First-principles data

With HSE06, as a correction to r2SCAN+rVV10, we obtain for the indium oxyhydroxide (010) surface (space group Pmn21, no. 31) (remark: about 1.2 eV more on a face of like energy) an ionisation energy by HSE06 at the most stable face of 6.24 eV and an electron affinity by HSE06 of 2.53 eV.

Calculations on Ti4Zn3CaO12 (space group Im-3, no. 204) with evGW0 yield a computed band gap of 4.3 eV.

Calculations on kyawthuite (BiSbO4) (space group C2/c) with the study of doping limits (r2SCAN, against HSE06's band edges) yield a p-type doping limit above the valence-band top of 1.19 eV and a n-type doping limit below the conduction-band bottom of 0.13 eV.

With r²SCAN, we obtain for ZrHfS3 (space group C2/m, no. 12) a bulk modulus of 87 GPa.

With PBEsol ΔSCF, scaled to measurement, we obtain for Y2Cs3I9 (space group P-3m1, no. 164) an estimated energy of Ce³⁺'s lowest 4f-5d absorption of 3.33 eV.

With PBE0, we obtain for ScAl3O6 (space group Pna21) a computed band gap of 7.7 eV.

With r2SCAN+rVV10, we obtain for Ge (space group Cmmm) a net magnetic moment of 0.0 μB per atom.

Calculations on YInO3 (space group Pnma) with r2SCANh yield a volume of 13 Å³ per atom. In experiments on YInO3 (P63cm), the volume is 13.86 Å³/atom (diffraction).

Calculations on NbLi3S4 (space group I41/amd, no. 141) with r2SCAN+rVV10 yield a computed band gap of 1.5 eV.

With r²SCAN, we obtain for Hf2Nb3Ge4 (space group Pnma) a formation energy of -0.7 eV per atom.

With PBEsol, we obtain for N-melilite (Y2Si3O3N4) a density of 4.34 g/cm³ and an energy above competing phases of 42 meV/atom.

With r²SCAN, we obtain for Lu2GeO5 (space group C2/c, no. 15) a formation energy of -3.1 eV per atom.

Calculations on BiY3S6 (space group P21/m, no. 11) with HSE06 yield a net magnetic moment of 0.0 μB per atom.

With r2SCAN+rVV10, we obtain for double perovskite strontium gadolinium tantalate a volume of 14 Å³ per atom.

With r²SCAN, we obtain for Ca6Zr7TiB14O42 (space group R-3, no. 148) a volume of 11 Å³ per atom.

With r²SCAN, we obtain for Ta2Zr (space group P-3m1, no. 164) a density of 12.89 g/cm³, an energy above competing phases of 129 meV/atom, a cohesive energy of 7.08 eV/atom and a states at Fermi level of 1.47 per eV per atom.

With r²SCAN, we obtain for NaCa2Zn2Ga9 (space group Immm) a bulk modulus of 56 GPa.

Calculations on La3Ge5 (space group Cmcm) with r²SCAN yield a net magnetic moment of 0.0 μB per atom.

With HSE06, we obtain for SrSO4 (space group I41/a) a computed band gap of 7.9 eV.

With r²SCAN, we obtain for Ti5Ge4 (space group P63/mcm, no. 193) a net magnetic moment of 0.0 μB per atom.

With r²SCAN, we obtain for the Ru2ScB2 (011) surface (space group Fddd, no. 70) a surface energy of 2.1 J/m².

With r²SCAN, we obtain for CuFe (space group Cmme, no. 67) a net magnetic moment of 0.0 μB per atom. Experimentally, CuFe (alloy, Fm-3m) has a saturation moment per atom of 1.162 μB (0 K, saturation magnetization).

Calculations on AlNi2P (space group P21/c, no. 14) with r²SCAN yield a formation energy of -0.6 eV per atom.

With HSE06, we obtain for PbCl2-type barium chloride a computed least direct gap of 6.35 eV.